{"compound": "CaFe2AlC3", "space_group": "P63/mmc", "method": "GGA-PBE", "largest local magnetic moment (spin contribution) [μ_B]": 0.000}
{"compound": "ordered In₀.₅Ga₀.₅S₀.₅Se₀.₅", "space_group": "R3m", "method": "r²SCAN+D3(BJ)", "lattice parameter a [Å]": 3.797, "cell length c [Å]": 48.57, "density [g/cm3]": 4.856, "average nearest-neighbor distance [Å]": 2.492}
{"compound": "ordered Ge₀.₅Si₀.₅O₂", "space_group": "Cmmm", "system": "+2% biaxial strain in the (001) plane", "method": "HSE03", "calculated band gap Eg [eV]": 4.41}
{"compound": "Ta2NbGe6", "space_group": "C222", "method": "GGA-PBEsol", "mean density of states in a window of roughly ±0.2 eV centred on EF [states/eV per atom]": 0.388}
{"compound": "In5 N8 Y3", "space_group": "Cmm2", "method": "PW91", "remark": "doubtful: it includes the strain energy of another functional's geometry", "formation energy [eV atom⁻¹]": -0.65}
{"compound": "ordered MgSn₀.₅Ge₀.₅O₃", "space_group": "R3", "method": "GGA-PBE", "softest optical mode frequency at q = 0 (negative if unstable) [cm⁻¹]": 196.1, "average high-frequency dielectric constant": 4.161, "directionally averaged long-wavelength refractive index": 2.040, "refractive index difference ne − no": 0.019}
{"compound": "LuAP", "space_group": "P6₃/mmc", "method": "HSE06@PBE", "calculated band gap Eg [eV]": 5.47}
{"compound": "ordered Mg₀.₅Zn₀.₅O", "space_group": "P3m1", "system": "+1.5% biaxial strain in the (0001) plane", "method": "PET-OMat-S+D3(BJ) (machine-learned potential)", "E_strain [meV atom⁻¹]": 2.885, "avg. in-plane stress (+ = tension) [GPa]": 2.518}
{"compound": "C1 Hg1 Ru3", "space_group": "Pm3̄m", "system": "-1% uniaxial strain along [110]", "method": "GGA-PBE", "volume [Å3/atom]": 13.7}
{"compound": "GeSi3", "space_group": "P3m1", "system": "+2% biaxial strain in the (10-10) plane", "method": "DFT-LDA", "softest optical mode frequency at q = 0 (negative if unstable) [cm⁻¹]": 88.01}
{"compound": "aluminum nitride", "system": "freestanding sheet", "method": "GGA-PBEsol", "lattice parameter a [Å]": 3.116, "average nearest-neighbor distance [Å]": 1.799, "thickness between the outermost atoms [Å]": 0.000, "minimum distance from N to its nearest neighbors [Å]": 1.799, "longest center-to-vertex distance in the N coordination polyhedron [Å]": 1.799}
{"compound": "CrSi2", "space_group": "P6422", "system": "+1.2% uniaxial strain along [0001]", "method": "r2SCAN meta-GGA", "softest optical mode frequency at q = 0 (negative if unstable) [cm⁻¹]": 210.1}
{"compound": "CSiO4", "space_group": "R-3m", "method": "MACE-MPA-0 (machine-learned potential)", "formation energy [eV atom⁻¹]": -1.79}
{"compound": "hexagonal boron nitride", "method": "rVV10", "volume [Å3/atom]": 9.2, "experimental value": "volume = 9.04 Å³/atom (diffraction)"}
{"compound": "Nb2 S8 Ta1 V1", "space_group": "Cmmm", "method": "GGA-PBEsol", "mean density of states in a window of roughly ±0.4 eV centred on EF [states/eV per atom]": 0.588, "spin polarization ratio near the Fermi energy [%]": 12.76, "largest local magnetic moment (spin contribution) [μ_B]": 0.992}
{"compound": "Al2 Hf1 O6 Pb1", "space_group": "R32", "method": "GGA-PBE", "CBM effective mass [m₀]": 0.84}
{"compound": "Na1 Pb1", "space_group": "P4/mmm", "method": "DFT-LDA", "mean density of states in a window of roughly ±0.2 eV centred on EF [states/eV per atom]": 0.443}
{"compound": "Bi1 Cl1 Mg2", "space_group": "R3m", "method": "GGA-PBEsol", "volume [Å3/atom]": 26.3}
{"compound": "ordered Sn₀.₅Ge₀.₅Bi₂Se₄", "system": "freestanding sheet, -1.2% biaxial strain in its plane", "method": "DFT-LDA", "remark": "doubtful", "ionization potential [eV]": 5.54}
{"compound": "ordered Ga₀.₄In₀.₆P", "space_group": "Imm2", "method": "GGA-PBEsol", "formation energy [eV atom⁻¹]": -0.27}
{"compound": "HfMo2", "space_group": "Fd-3m", "system": "+1% uniaxial strain along [110], other dimensions held", "method": "GGA-PBEsol", "mean density of states in a window of roughly ±0.2 eV centred on EF [states/eV per atom]": 0.523, "E_strain [meV atom⁻¹]": 1.552, "uniaxial stress (tension positive) [GPa]": 3.065}
{"compound": "Al6 Co1 Ni3", "space_group": "P3m1", "method": "GGA-PBEsol", "volume [Å3/atom]": 13.4}
{"compound": "ordered InAs₀.₅P₀.₅", "space_group": "P4̄m2", "system": "+2% uniaxial strain along [001]", "method": "PET-OMAD-S (machine-learned potential)", "softest optical mode frequency at q = 0 (negative if unstable) [cm⁻¹]": 60.08}
{"compound": "lithium sulfide", "space_group": "Pn3̄m", "method": "GGA-PBEsol", "formation energy [eV atom⁻¹]": -1.00, "experimental value": "Li2S (Fm-3m): formation enthalpy = -441.4 kJ/mol, or -1.525 eV/atom (298.15 K)"}